Computed values

compound & space group & system & experiment & method & remark & result \\
\hline
γ′-gallium monoselenide & - & at 1 GPa & - & HSE06+D3 & - & volume strain ε$_V$ -3.863 % \\
InGaZnO4 & R3m & - & InGaZnO4 (R-3m): band gap 3.27 eV (powder, optical gap) & evGW0@r²SCAN & - & theoretical min. direct gap 3.347 eV \\
monoclinic Pd$_3$PtSn$_4$ & #6 & - & - & GAM & doubtful: it includes the strain energy of another functional's geometry & ΔE$_f$ -0.4 eV/atom \\
Zn3Sn2SiP6 & C2 & - & - & HSE06 & - & theoretical min. direct gap 1.549 eV; directionally averaged hole effective mass (harmonic mean) 0.255 m₀ \\